formula, symmetry, method, result, experimental value
LiHfPtAl, F-43m, HSEsol, formation energy -1.01 eV per atom, -
Ni₃(PO₄)₂, P2₁/c, r2SCAN+U, ρ_calc 3.93 g/cm3; decomposition energy ΔE_d (compound minus competing phases) 25 meV atom⁻¹, -
SrHfPtAu2, P21/m, r2SCAN meta-GGA, magnetization M 0.00 μ_B/atom, -
SrZn2N2, P-3m1, r2SCAN meta-GGA, calculated band gap 0.94 eV, band gap 1.6 eV (powder)
Hf₃Sb, Pm3̄n, r2SCAN meta-GGA, modulus of rigidity 30.6 GPa; Young's modulus 84.5 GPa, -
Nb₂OTe₂, I4/mmm, r2SCAN+rVV10, formation energy -1.15 eV per atom, -
Ti7CrC8, Fm-3m, r2SCAN meta-GGA, formation energy -0.83 eV per atom, -
BiNi₂AlO₆, Pna2₁, r2SCAN+U+rVV10, calculated band gap 0.74 eV, -